DFT results

Within HSE12, Cl1 H2 Lu1 O2 (P2₁/m) is found to have a computed smallest direct gap of 6.885 eV.
beta-Sr₂GeN₂(110) surface (9.7 Å thick film) was studied in N12-SX, where its computed smallest direct gap equals 1.092 eV.
Within GLLB-SC, Bi1 Cl1 F2(001) surface (Cmcm) (14.3 Å thick film) is found to have a computed smallest direct gap of 5.944 eV.
The (101) surface of MgIn2Po4 (I-42m) (11.4 Å film) was studied in r2SCAN+D3(BJ)-ATM, where its computed smallest direct gap equals 0.937 eV.
A nanosheet of Ga6 S1 Se5 (Cm) (N = 2 layers) was studied in HSE06+D3(BJ), where its computed smallest direct gap equals 2.539 eV.
Within HISS+SOC, Bi1 P1 Sr2 Zn1(010) surface (P2₁/m) (6.7 Å thick film) is found to have a computed smallest direct gap of 1.167 eV.
In the lab, bulk ZnO (hexagonal, P63mc) shows a band gap of 3.3 eV. Within HSE, the (112̄0) facet of zinc(II) oxide (ZnO) (R3m) (9.7 Å thick film) is found to have a computed smallest direct gap of 2.831 eV.
Within HSE, Hg1 O3 Pb1(112̄0) surface (R3̄) (11.6 Å thick film) is found to have a computed smallest direct gap of 0.991 eV.
A nanosheet of germanium(II) oxide (GeO) (Pmn2₁) (N = 2 layers) was studied in TASK, where its computed smallest direct gap equals 3.221 eV.
Within HSE, the (110) surface of La3AuS6 (P-1) (10.7 Å film) is found to have a computed smallest direct gap of 1.589 eV.
As measured, LaTaN2O (alloy, Imma) has a band gap of 2.0 eV (optical measurement). Within optB88-vdW, LaTaN2O (Pmc21) is found to have a computed smallest direct gap of 1.571 eV.
In experiments on bulk MgMoO4 (C2/m), the band gap is 4.97 eV (single crystal, optical absorption edge). wolframite-type magnesium molybdate(110) surface (P2/c) (3.6 Å thick film) was studied in HISS, where its computed smallest direct gap equals 6.048 eV.